When ordered In0.5Sc0.5N (P4/mmm, no. 123) is calculated with SCAN, the average electron effective mass is 0.13 m₀.

We ran DFT (PBEsol) on NiSn (Pnma, no. 62) (under uniaxial strain of -0.75% in the [001] direction) and found that its lowest optical phonon frequency at Γ (imaginary shown as negative) is 86.98 1/cm.

We ran vdW-DF-C09 on Ta2O5 (Pmm2, no. 25) and found that its average electron effective mass is 0.55 m₀.

When a 2D sheet of ordered MoTe1.5S0.5 (under an in-plane biaxial strain of +1.2%) is calculated with r2SCAN+SOC (remark: doubtful), the ionisation energy is 4.81 eV.

When WO3 (Pm-3m, no. 221) (under uniaxial strain of +1% in the [001] direction) is calculated with DFT (PBEsol), the strain energy is 2.492 meV/atom and the applied uniaxial stress (σ > 0 for tension) is 6.099 GPa.

We ran DFT (PBEsol) on ordered CuS0.5Se0.5 (P-6m2, no. 187) and found that its C44 is -5.57 GPa.

We ran rigid-ion Morse (force field) on ordered Ge0.25Si0.75O2 (Cmmm, no. 65) (biaxial ε_∥ = +2.4%, (001) plane) and found that its strain energy is 11.89 meV/atom and its mean in-plane stress σ_∥ (positive = tensile) is 8.597 GPa.

We ran vdW-DF2 on CdZn3O4 (Amm2) (-0.5% biaxial strain in the (001) plane) and found that its harmonic average of the effective mass of holes over crystal directions is 0.261 m₀.

When MnFePtNi (Pmmm, no. 47) (biaxial ε_∥ = +2.4%, (010) plane) is calculated with DFT (PBEsol), the magnetic moment is 1.78 Bohr magnetons per atom.

When Ca2GdBiO6 (Fm-3m, no. 225) is calculated with PBE+U, the cell volume per atom is 15.9 Å3/atom.

Experiment gives CuScO2 (P63/mmc) a volume of 12.77 Å³/atom (50 K, diffraction). When 2H-CuScO2 (P6_3/mmc, no. 194) is calculated with MACE-MPA-0 (machine-learned potential), the cell volume per atom is 13.1 Å3/atom.

We ran DFT (PBEsol) on Pb2ZrSnO6 (Fm-3m, no. 225) and found that its average electron effective mass is 0.27 m₀.

When CdCuO2 (R3m, no. 160) is calculated with MACE-MPA-0 (machine-learned potential) (remark: without LO-TO splitting), the highest-frequency Γ mode without LO–TO splitting is 462 1/cm.

We ran DFT (PBEsol) on Hf2SnGeO8 (Cm, no. 8) and found that its cell volume per atom is 13.5 Å3/atom.

When zinc-blende FeN (F-43m) (-0.8% uniaxial strain along [110]) is calculated with DFT (PBE), the N(E) within ~0.2 eV of E_F is 0.652 states/eV per atom, the average Fermi velocity is 3.661 10⁵ m/s, the strain energy is 0.496 meV/atom and the applied uniaxial stress (σ > 0 for tension) is -1.858 GPa.

We ran r2SCAN+rVV10+SOC on ZrC (P6_3/mmc, no. 194) (pressurized to 5 GPa) and found that its density of states at the Fermi energy is 0.145 states/eV per atom.

When Ag3Cu3Sn2 (Pmm2) (-0.5% biaxial strain in the (100) plane) is calculated with PET-MAD-S 1.6 (machine-learned potential), the cell volume per atom is 16.5 Å3/atom.

We ran DFT (PBE) on C15 CaIr2 (Fd-3m, no. 227) and found that its cell volume per atom is 18.2 Å3/atom.

We ran r2SCAN meta-GGA on CdMnS2 (Cm, no. 8) and found that its ⟨d⟩ from the S site to its 4 NNs is 2.483 Å.

In the lab, CoTi (Pm-3m) shows a band gap of 0 eV (a metal, no gap). We ran rVV10 on CoTi (P-3m1, no. 164) and found that its computed energy gap is 0.00 eV.

When NbWS2Se2 (Cm, no. 8) is calculated with GFN1-xTB (tight binding), the cell volume per atom is 16.8 Å3/atom.

In the lab, SnO2 (Pbcn) shows a band gap of 3.74 eV (film, optical transmission). When α-PbO2-type SnO2 (Pbcn) (-2.25% uniaxial strain along [100], other dimensions held) is calculated with HSE03, the computed energy gap is 3.09 eV.

We ran DFT (PBEsol) on CsKHfF6 (P3m1) (+2.4% biaxial strain in the (0001) plane, other dimensions held) and found that its average distance from each atom to its closest neighbor is 2.200 Å, its min. Cs–1NN distance is 3.065 Å and its maximum first-shell Cs–neighbour separation r_max is 3.199 Å.

When HfSi4C3Ge2 (I-4m2, no. 119) (under uniaxial strain of -3% in the [001] direction) is calculated with DFT (PBEsol) (remark: doubtful), the strain energy is 6.051 meV/atom.

When SrPt2As2 (P4/nmm) is calculated with revPBE (remark: doubtful: it includes the strain energy of another functional's geometry), the formation energy is -0.70 eV atom⁻¹.

When Co3Pt2Mn (P4/mmm) is calculated with WC (remark: doubtful: it includes the strain energy of another functional's geometry), the formation energy is 0.00 eV atom⁻¹.

Experimentally, TiS (P-6m2) has a = 3.287, c = 3.21 Å (powder). Experimentally, TiS (hexagonal, P63/mmc) has a density of 4.46 g/cm³ (theoretical density). When TiS (P-6m2, no. 187) is calculated with DFT (PBEsol), the lattice constant a is 3.222 Å, the lattice constant c is 3.186 Å, the crystallographic density D_x is 4.635 g/cm^3, the average distance from each atom to its closest neighbor is 2.449 Å, the min. S–1NN distance is 2.449 Å and the maximum first-shell S–neighbour separation r_max is 2.449 Å.

When HfZr2TiO8 (I-42m, no. 121) (under uniaxial strain of -1.6% in the [001] direction) is calculated with DFT (PBE), the computed energy gap is 3.42 eV.

When rock-salt ZrN (Fm-3m) (+2.4% biaxial strain in the (001) plane, other dimensions held) is calculated with DFT (PBEsol), the lowest optical phonon frequency at Γ (imaginary shown as negative) is 434.6 1/cm.

When SnSi3C2Ge2 (Cm) (+1% biaxial strain in the (010) plane, other dimensions held) is calculated with DFT-LDA, the N(E) within ~0.2 eV of E_F is 0.255 states/eV per atom.

When Na2NiTiO4 (P2/m, no. 10) (biaxial ε_∥ = +1.5%, (100) plane) is calculated with RPBE+U, the maximum local spin moment is 1.796 Bohr magnetons.

We ran LAK on LiMg2Zn (Fm-3m, no. 225) and found that its cell volume per atom is 18.1 Å3/atom.